At the MACE-MPA-0 (machine-learned potential) level, CaAl2Bi2 (P6_3/mmc) (fixed CaIn2Bi2 cell) shows a C44 of 12.00 GPa, a ν_VRH of 0.238, a polycrystalline longitudinal sound velocity of 2.781 km s⁻¹, a polycrystalline transverse sound velocity of 1.630 km s⁻¹ and a Debye temperature (elastic) of 163.9 K. At the hybrid DFT (HSE06) level, MgSc2SiO6 (R-3) shows a V/N of 9.9 Å^3/atom. According to GW (G₀W₀@PBE), Pb3STe2 (P3m1) has a calculated direct gap E_g,dir of 1.120 eV. According to DFT (PBEsol), LiLaO2 (P4/nmm) has a G_VRH of 19.44 GPa, a VRH-averaged elastic modulus E of 54.76 GPa, a C11 of 174.4 GPa, a C12 of 65.95 GPa and a C13 of 58.29 GPa. At the rVV10 level, C14H4Se12 (P2_1) shows a hole effective mass m_h* harmonically averaged over directions of 0.933 m_e. According to hybrid DFT (HSE06), YbFeIn2 (Cmcm) has a calculated E_g of 0.00 eV. According to hybrid DFT (HSE06), CsCl-type iron monosilicide has a calculated E_g of 0.00 eV. Measurements on FeSi (cubic, P213) find a band gap of 0.06 eV (approximate, below 100 K; gap closes at higher temperature). At the DFT (r2SCAN) level, Mg3BN3 (P4/mmm) (-1% biaxial strain in the (001) plane) shows a calculated direct gap E_g,dir of 0.936 eV. According to DFT (PBEsol), AgAu3Bi4O8 (Imm2) has a V/N of 17.6 Å^3/atom. At the SevenNet-l3i5 (machine-learned potential) level, Ru2Rh3Ag3 (Pmm2) shows a lowest zone-center optical phonon frequency (negative if imaginary) of 55.12 cm-1. According to PBEsol+SOC, GdF3 (P63/m) has a largest local spin magnetic moment μ_spin of 6.762 μB and a largest orbital moment magnitude on any atom of 0.011 μB. According to PET-OMat-S (machine-learned potential), TaWS5 (C2/c) (at 3 GPa) has a V/N of 21.2 Å^3/atom. According to PET-OMat-S (machine-learned potential), InB6As7 (R3) (remark: without LO-TO splitting) has a highest-frequency Γ mode without LO–TO splitting of 638 cm-1. At the PET-OMat-S (machine-learned potential) level, Ca4PtAg (C2/c) (+2.4% biaxial strain in the (001) plane, other dimensions held) shows a strain energy per atom of 6.806 meV atom⁻¹ and an average of the two in-plane principal stresses (tension taken as positive) of 1.413 GPa. At the DFT (PBEsol) level, Zr3NbIn2C2 (P3m1) shows a V/N of 17.2 Å^3/atom. According to WC, Hg5ZnSe5Te (P3) (+3% isotropic strain within the (0001) plane) has a calculated E_g of 0.00 eV. At the G0W0+BSE level, 2H-YCuO2 (P6_3/mmc) (-1.5% isotropic strain within the (0001) plane) shows an exciton binding energy (lowest direct state) of 0.821 eV, a spectral reflectance at 589 nm of 18.56 % and an index of refraction n for 589 nm light of 2.514. According to hybrid DFT (HSE06), B8P6SbAs (Amm2) (uniaxially strained by -3.6% along [001], zero transverse strain) has a calculated direct gap E_g,dir of 1.459 eV, a hole effective mass m_h* harmonically averaged over directions of 0.305 m_e, a strain energy per atom of 17.30 meV atom⁻¹ and a σ_uniaxial (tensile > 0) of -12.37 GPa. At the WC level, AgTl5 (P4/mmm) (on the lattice of AgIn5) shows an electronic density of states near the Fermi level (within about 0.2 eV) of 0.437 states/eV per atom. According to HSE12s, Mg5RhAg (P4/mmm) has an electronic density of states near the Fermi level (within about 0.2 eV) of 0.351 states/eV per atom, a G_VRH of 20.92 GPa, a VRH-averaged elastic modulus E of 55.89 GPa, a C11 of 95.83 GPa, a C12 of 29.52 GPa and a C13 of 47.84 GPa. According to WC, ScInAlN3 (P3m1) (uniaxially strained by +2.4% along [0001]) has a calculated direct gap E_g,dir of 0.855 eV. According to MACE-MPA-0 (machine-learned potential), GdPdGa (P-62m) has a G_VRH of 29.85 GPa, a VRH-averaged elastic modulus E of 80.08 GPa, a C11 of 120.2 GPa, a C12 of 58.67 GPa, a C13 of 75.38 GPa and a C33 of 98.92 GPa. According to DFT (PBEsol), barium zinc oxide (P3_121) (uniaxially strained by +2% along [0001]) has a V/N of 16.6 Å^3/atom. When unstrained BaZnO2 (P3121) is measured, the volume is 17.00 Å³/atom (diffraction). At the DFT (PBEsol) level, Ca2SbH (P4/nmm) shows a hole effective mass m_h* harmonically averaged over directions of 0.408 m_e, a G_VRH of 33.36 GPa, a VRH-averaged elastic modulus E of 80.32 GPa, a C11 of 84.84 GPa and a C12 of 27.20 GPa. According to rVV10, C13H6F3I2N (P2_12_12_1) has an electron effective mass m* of 4.29 m_e. At the Stillinger-Weber (force field) level, Cd2Zn5S7 (R3m) shows a V/N of 21.1 Å^3/atom. According to MS-PBEl, LiCo3C (Pm-3m) (remark: doubtful) has a V/N of 10.7 Å^3/atom. At the DFT (PBEsol) level, Cs2CaZn2S4 (C2/m) (-1% uniaxial strain along [010]) shows a V/N of 25.5 Å^3/atom. According to DFT (PBEsol), Sc3S (Cmcm) (uniaxially strained by +1.5% along [010]) has a V/N of 19.4 Å^3/atom. According to rev-vdW-DF2+SOC, FeCoSi (P6_3/mmc) has an electronic density of states near the Fermi level (within about 0.2 eV) of 1.056 states/eV per atom, a largest local spin magnetic moment μ_spin of 1.970 μB and a largest orbital moment magnitude on any atom of 0.063 μB. According to hybrid DFT (HSE06), MgCd5S6 (C222) has a crystal density of 4.304 g/cm³, a mean nearest-neighbour distance of 2.510 Å, a unit-cell parameter a of 5.852 Å, a unit cell dimension b of 17.56 Å, a unit-cell parameter c of 5.849 Å and an average nearest-neighbor distance at the 4-coordinate S site of 2.534 Å. At the hybrid DFT (HSE06) level, AgPS (Pnma) (2 GPa) shows a calculated E_g of 0.89 eV.